We ran Boltzmann equation in PET-MAD, on a structure that the potential relaxed and DFT didn't on NaSrLaBr6 (#143) (temperature: 300) and found that its Tr(κ_L)/3 at room temperature (BTE, ML interatomic potential) is 0.89 W m⁻¹ K⁻¹, its lattice thermal conductivity along the most conductive direction at room temperature from the Boltzmann transport equation with a machine-learned potential is 1.16 W m⁻¹ K⁻¹, its Boltzmann-transport lattice thermal conductivity κ_l along the poorest-conducting direction at room temperature from a machine-learned force field is 0.75 W m⁻¹ K⁻¹, its MLIP-based Boltzmann-transport lattice thermal conductivity anisotropy (highest/lowest direction) at room temperature is 1.54, its mean lattice contribution to the thermal conductivity at room temperature with all elements monoisotopic (Boltzmann equation, machine-learnt potential) is 0.89 W m⁻¹ K⁻¹ and its average phonon linewidth-to-frequency ratio at room temperature from the Boltzmann transport equation with a machine-learned interatomic potential is 4.8 %. When vanadia (#12) (temperature: 300) is calculated with Boltzmann equation in PET-OMat, on a structure that the potential relaxed and DFT didn't, the Tr(κ_L)/3 at room temperature (BTE, ML interatomic potential) is 3.06 W m⁻¹ K⁻¹, the lattice thermal conductivity along the most conductive direction at room temperature from the Boltzmann transport equation with a machine-learned potential is 4.99 W m⁻¹ K⁻¹, the mean lattice contribution to the thermal conductivity at room temperature with all elements monoisotopic (Boltzmann equation, machine-learnt potential) is 3.06 W m⁻¹ K⁻¹, the average phonon linewidth-to-frequency ratio at room temperature from the Boltzmann transport equation with a machine-learned interatomic potential is 4.2 %, the coherence (tunnelling) conductivity normalised to total κ_L at room temperature (BTE, MLIP force constants) is 13 % and the τ_4ph⁻¹/τ_tot⁻¹ for heat-carrying phonons at room temperature (machine-learned potential, Boltzmann equation) is 14 %. In the lab, V2O5 (Pmmn) shows a thermal conductivity of 4.4 W/(m K) (298 K). When K4HgAs2 (R-3m) (temperature: 300) is calculated with Boltzmann equation in PET-MAD, on a structure that the potential relaxed and DFT didn't, the Tr(κ_L)/3 at room temperature (BTE, ML interatomic potential) is 0.94 W m⁻¹ K⁻¹, the lattice thermal conductivity along the most conductive direction at room temperature from the Boltzmann transport equation with a machine-learned potential is 0.97 W m⁻¹ K⁻¹, the Boltzmann-transport lattice thermal conductivity κ_l along the poorest-conducting direction at room temperature from a machine-learned force field is 0.92 W m⁻¹ K⁻¹, the MLIP-based Boltzmann-transport lattice thermal conductivity anisotropy (highest/lowest direction) at room temperature is 1.05, the mean lattice contribution to the thermal conductivity at room temperature with all elements monoisotopic (Boltzmann equation, machine-learnt potential) is 0.94 W m⁻¹ K⁻¹ and the average phonon linewidth-to-frequency ratio at room temperature from the Boltzmann transport equation with a machine-learned interatomic potential is 4.5 %. When O2-LiCoO2 (P63mc) (temperature: 300) is calculated with Boltzmann equation in PET-MAD, on a structure that the potential relaxed and DFT didn't, the Tr(κ_L)/3 at room temperature (BTE, ML interatomic potential) is 20.04 W m⁻¹ K⁻¹, the lattice thermal conductivity along the most conductive direction at room temperature from the Boltzmann transport equation with a machine-learned potential is 27.09 W m⁻¹ K⁻¹, the Boltzmann-transport lattice thermal conductivity κ_l along the poorest-conducting direction at room temperature from a machine-learned force field is 5.95 W m⁻¹ K⁻¹, the MLIP-based Boltzmann-transport lattice thermal conductivity anisotropy (highest/lowest direction) at room temperature is 4.56, the mean lattice contribution to the thermal conductivity at room temperature with all elements monoisotopic (Boltzmann equation, machine-learnt potential) is 20.34 W m⁻¹ K⁻¹ and the average phonon linewidth-to-frequency ratio at room temperature from the Boltzmann transport equation with a machine-learned interatomic potential is 2.0 %. Experimentally, LiCoO2 (R-3m) has a thermal conductivity of 4 W/(m K) (polycrystal, 280 K, steady-state). We ran Boltzmann equation in PET-MAD, on a structure that the potential relaxed and DFT didn't on Cu2CoAlO4 (#164) (temperature: 300, grain: 20) and found that its Tr(κ_L)/3 at room temperature (BTE, ML interatomic potential) is 72.26 W m⁻¹ K⁻¹, its lattice thermal conductivity along the most conductive direction at room temperature from the Boltzmann transport equation with a machine-learned potential is 74.09 W m⁻¹ K⁻¹, its Boltzmann-transport lattice thermal conductivity κ_l along the poorest-conducting direction at room temperature from a machine-learned force field is 68.61 W m⁻¹ K⁻¹, its MLIP-based Boltzmann-transport lattice thermal conductivity anisotropy (highest/lowest direction) at room temperature is 1.08, its mean lattice contribution to the thermal conductivity at room temperature with all elements monoisotopic (Boltzmann equation, machine-learnt potential) is 73.99 W m⁻¹ K⁻¹ and its average phonon linewidth-to-frequency ratio at room temperature from the Boltzmann transport equation with a machine-learned interatomic potential is 1.7 %.